Pb2SbVO6 [Amm2] (+1.5% biaxial strain in the (100) plane) was studied in GGA-PBE, where its cell parameter a equals 7.613 Å, its unit-cell parameter b equals 6.330 Å, its unit-cell edge length c equals 8.246 Å, its calculated density equals 5.709 g cm⁻³, its average nearest-neighbor distance equals 1.938 Å and its shortest V–neighbor distance in the first coordination shell equals 1.700 Å. Within GGA-PBEsol, In6As3SbP2 [P31m] (-2% uniaxial strain along [0001]) is found to have a cell parameter a of 7.471 Å, a unit-cell edge length c of 6.913 Å, a calculated density of 5.454 g cm⁻³, an average nearest-neighbor distance of 2.590 Å, a shortest As–neighbor distance in the first coordination shell of 2.621 Å and a distance from As to its farthest first-shell neighbor of 2.631 Å. wüstite (ferrous oxide) (started as rocksalt) was studied in GGA-PBEsol, where its cell parameter a equals 4.249 Å, its calculated density equals 6.221 g cm⁻³, its average nearest-neighbor distance equals 2.124 Å and its shortest interatomic distance involving Fe equals 2.124 Å. In experiments on it, a = 4.323 Å (rock-salt, cubic, 300 K, stoichiometric FeO) and the density is 5.87 g/cm³. CuFeI4 [Cm] was studied in rev-vdW-DF2, where its cell parameter a equals 7.076 Å, its unit-cell parameter b equals 3.858 Å, its unit-cell edge length c equals 13.22 Å, its calculated density equals 5.782 g cm⁻³, its average nearest-neighbor distance equals 2.721 Å and its ∠(a, c) of the conventional cell equals 93.75 deg. TaNbO5 [P2/m] (-1% biaxial strain in the (100) plane) was studied in r2SCAN meta-GGA, where its cell parameter a equals 6.264 Å, its unit-cell parameter b equals 3.750 Å, its unit-cell edge length c equals 7.267 Å, its calculated density equals 6.885 g cm⁻³, its average nearest-neighbor distance equals 1.940 Å and its shortest O–neighbor distance in the first coordination shell equals 1.911 Å. Within GGA-PBEsol, ordered Zr0.5Ti0.5H [Pmmm] (+1% uniaxial strain along [010]) is found to have a cell parameter a of 3.020 Å, a unit-cell parameter b of 3.130 Å, a unit-cell edge length c of 4.741 Å, a calculated density of 5.228 g cm⁻³, an average nearest-neighbor distance of 1.906 Å and a shortest Zr–neighbor distance in the first coordination shell of 2.015 Å. Within GGA-PBEsol, ordered Ta0.5Nb0.5InSe2 [P-6m2] is found to have a cell parameter a of 3.392 Å, a unit-cell edge length c of 36.87 Å, a calculated density of 7.406 g cm⁻³, an average nearest-neighbor distance of 2.662 Å, a shortest In–neighbor distance in the first coordination shell of 2.922 Å and a distance from In to its farthest first-shell neighbor of 2.961 Å. lanthanum scandium oxide (LaScO3) [P3m1] was studied in GGA-PBEsol, where its cell parameter a equals 3.680 Å, its unit-cell edge length c equals 5.787 Å, its calculated density equals 5.673 g cm⁻³ and its average nearest-neighbor distance equals 2.177 Å. Experimentally, LaScO3 (perovskite, Pnma) has a density of 5.786 g/cm³ (from unit-cell volume). Pd3Rh3SbBi5 [Cm] was studied in GGA-PBE, where its cell parameter a equals 13.56 Å, its unit-cell parameter b equals 4.247 Å, its unit-cell edge length c equals 9.246 Å, its calculated density equals 11.23 g cm⁻³, its average nearest-neighbor distance equals 2.773 Å and its ∠(a, c) of the conventional cell equals 94.96 deg. Within GGA-PBE, alpha-quartz germanium oxide (+1.5% biaxial strain in the (11-20) plane) is found to have a cell parameter a of 5.132 Å, a unit-cell edge length c of 5.853 Å, a calculated density of 3.957 g cm⁻³, an average nearest-neighbor distance of 1.768 Å, a shortest Ge–neighbor distance in the first coordination shell of 1.767 Å and a distance from Ge to its farthest first-shell neighbor of 1.773 Å. Experimentally, unstrained GeO2 (hexagonal, P3121) has a density of 4.23 g/cm³ (298 K). Experimentally, unstrained GeO2 (low-quartz structure, hexagonal, P3121) has a = 4.97, c = 5.65 Å. dreyerite (bismuth orthovanadate) (at 12 GPa) was studied in GGA-PBEsol, where its cell parameter a equals 7.068 Å, its unit-cell edge length c equals 6.315 Å, its calculated density equals 6.820 g cm⁻³, its average nearest-neighbor distance equals 1.795 Å, its shortest O–neighbor distance in the first coordination shell equals 1.697 Å and its distance from O to its farthest first-shell neighbor equals 1.697 Å. Experimentally, BiVO4 (dreyerite, I41/amd) at ambient pressure has a density of 6.25 g/cm³ (X-ray). Experimentally, BiVO4 (dreyerite, zircon type, I41/amd) at ambient pressure has a = 7.303, c = 6.458 Å. NbRuS4 [P21/c] (at 5 GPa) was studied in GGA-PBE, where its cell parameter a equals 5.935 Å, its unit-cell parameter b equals 5.722 Å, its unit-cell edge length c equals 5.777 Å, its calculated density equals 5.455 g cm⁻³, its average nearest-neighbor distance equals 2.355 Å and its ⟨d⟩ from the Nb site to its 6 NNs equals 2.454 Å. ordered In0.875Ga0.125Te0.125Se0.875 [P3m1] was studied in r²SCAN+rVV10, where its cell parameter a equals 4.025 Å, its unit-cell edge length c equals 33.76 Å, its calculated density equals 5.447 g cm⁻³ and its average nearest-neighbor distance equals 2.641 Å. Dy2CrC2 [P42/mnm] was studied in GGA-PBE, where its cell parameter a equals 5.543 Å and its unit-cell edge length c equals 9.801 Å. Ti2N2O [Cc] (-2.4% biaxial strain in the (001) plane) was studied in GGA-PBE, where its cell parameter a equals 8.568 Å, its unit-cell parameter b equals 5.042 Å, its unit-cell edge length c equals 5.607 Å, its calculated density equals 4.485 g cm⁻³, its average nearest-neighbor distance equals 1.872 Å and its shortest N–neighbor distance in the first coordination shell equals 1.845 Å. Cs4LiFeBr8 [P4/mmm] (+3% biaxial strain in the (001) plane) was studied in GGA-PBEsol, where its cell parameter a equals 8.212 Å, its unit-cell edge length c equals 9.152 Å, its calculated density equals 3.319 g cm⁻³, its average nearest-neighbor distance equals 2.795 Å, its shortest Fe–neighbor distance in the first coordination shell equals 2.341 Å and its distance from Fe to its farthest first-shell neighbor equals 2.341 Å. GeSb2S2Te2 [Cm] was studied in r2SCAN meta-GGA, where its cell parameter a equals 13.46 Å, its unit-cell parameter b equals 5.855 Å, its unit-cell edge length c equals 11.99 Å, its calculated density equals 4.904 g cm⁻³, its average nearest-neighbor distance equals 2.554 Å and its ∠(a, c) of the conventional cell equals 114.4 deg. Within PBE+U, CrAsO4F [Pnma] is found to have a cell parameter a of 7.540 Å, a unit-cell parameter b of 6.416 Å and a unit-cell edge length c of 7.704 Å. EuB2C2 [P42/mmc] was studied in PBE+U, where its cell parameter a equals 3.817 Å and its unit-cell edge length c equals 8.094 Å. Within GGA-PBEsol, NaZnP [P4/nmm] is found to have a cell parameter a of 4.005 Å, a unit-cell edge length c of 6.859 Å, a calculated density of 3.603 g cm⁻³ and an average nearest-neighbor distance of 2.638 Å. Measurements on NaZnP (P4/nmm) find a = 4.066 Å. ordered Sb2S1.5Se1.5 [Pm] (-0.5% uniaxial strain along [010]) was studied in r²SCAN+D3(BJ), where its cell parameter a equals 11.39 Å, its unit-cell parameter b equals 3.894 Å, its unit-cell edge length c equals 11.74 Å, its calculated density equals 5.235 g cm⁻³, its average nearest-neighbor distance equals 2.569 Å and its shortest S–neighbor distance in the first coordination shell equals 2.462 Å. Within PBE+U, NaSnFe2F9 [C2/c] is found to have a cell parameter a of 7.601 Å, a unit-cell parameter b of 12.43 Å, a unit-cell edge length c of 7.688 Å and a ∠(a, c) of the conventional cell of 95.50 deg. ZrSnPtSe6 [R3] (+0.8% biaxial strain in the (0001) plane) was studied in rev-vdW-DF2, where its cell parameter a equals 6.568 Å, its unit-cell edge length c equals 18.04 Å, its calculated density equals 6.495 g cm⁻³, its average nearest-neighbor distance equals 2.591 Å, its shortest Sn–neighbor distance in the first coordination shell equals 2.730 Å and its distance from Sn to its farthest first-shell neighbor equals 2.759 Å. Within GGA-PBEsol, ordered BaZr0.5Ti0.5O3 [P4mm] is found to have a cell parameter a of 5.747 Å, a unit-cell edge length c of 4.180 Å, a calculated density of 6.130 g cm⁻³ and an average nearest-neighbor distance of 2.139 Å. Within GGA-PBEsol, HfCo2 [Fd-3m] is found to have a cell parameter a of 6.774 Å, a calculated density of 12.67 g cm⁻³ and an average nearest-neighbor distance of 2.533 Å. In experiments on it, a = 6.918 Å (C15 Cu2Mg type). NiCuAl6 [P-6m2] was studied in DFT-LDA, where its cell parameter a equals 4.194 Å, its unit-cell edge length c equals 7.576 Å, its calculated density equals 4.088 g cm⁻³ and its average nearest-neighbor distance equals 2.441 Å. Within GGA-PBEsol, BaPbZr2O6 [P4/mmm] (+3% uniaxial strain along [110]) is found to have a cell parameter a of 4.207 Å, a unit-cell edge length c of 8.292 Å, a calculated density of 7.054 g cm⁻³, an average nearest-neighbor distance of 2.249 Å, a shortest Pb–neighbor distance in the first coordination shell of 2.913 Å and a distance from Pb to its farthest first-shell neighbor of 3.036 Å. Co3Pd [P-3m1] (-3% uniaxial strain along [0001]) was studied in GGA-PBEsol, where its cell parameter a equals 2.582 Å, its unit-cell edge length c equals 31.70 Å, its calculated density equals 10.28 g cm⁻³, its average nearest-neighbor distance equals 2.450 Å, its shortest Co–neighbor distance in the first coordination shell equals 2.379 Å and its distance from Co to its farthest first-shell neighbor equals 2.582 Å. Within PBE+U, AgMnF3 [R-3] is found to have a cell parameter a of 5.733 Å and a unit-cell edge length c of 16.36 Å. ordered Ba0.5Sr0.5TiO3 [Fm-3m] was studied in GGA-PBE, where its cell parameter a equals 7.979 Å, its calculated density equals 5.449 g cm⁻³, its average nearest-neighbor distance equals 2.160 Å, its shortest Ba–neighbor distance in the first coordination shell equals 2.821 Å and its distance from Ba to its farthest first-shell neighbor equals 2.821 Å. AgLiTa2S6 [Cmmm] (at 1.5 GPa) was studied in r2SCAN meta-GGA, where its cell parameter a equals 9.122 Å, its unit-cell parameter b equals 9.140 Å, its unit-cell edge length c equals 4.735 Å, its calculated density equals 5.628 g cm⁻³, its average nearest-neighbor distance equals 2.474 Å and its shortest Ta–neighbor distance in the first coordination shell equals 2.368 Å. TaWCo6 [P4/mmm] (-0.8% biaxial strain in the (001) plane) was studied in r2SCAN meta-GGA, where its cell parameter a equals 3.552 Å, its unit-cell edge length c equals 7.216 Å, its calculated density equals 13.10 g cm⁻³, its average nearest-neighbor distance equals 2.504 Å, its shortest W–neighbor distance in the first coordination shell equals 2.501 Å and its distance from W to its farthest first-shell neighbor equals 2.512 Å.